Simulation summary

| Formula | Symmetry | experiment | Method | Atomic volume [A^3/atom] |
|---|---|---|---|---|
| B₂TeS₂ | P1̄, no. 2 | - | r2SCAN+rVV10 | 19.0 |
| magnesium metagermanate (MgGeO₃) | C222₁, no. 20 | MgGeO3 (C2/c): volume 10.88 Å³/atom (293 K, diffraction) | r2SCAN | 13.9 |
| CaNiN2 | Amm2 | - | r2SCAN | 11.7 |
| Ti₃C | P6₃/mcm, no. 193 | - | r2SCAN | 14.7 |
| ReFeNi₂ | Pmma, no. 51 | - | r2SCAN | 11.8 |
| MgSn₂P₂ | P3̄m1, no. 164 | - | r2SCAN+rVV10 | 22.2 |
| Mn2GeSi | P21 | - | r2SCAN | 12.6 |
| Cs₂AuBi | P4₂/m, no. 84 | - | r2SCAN | 45.5 |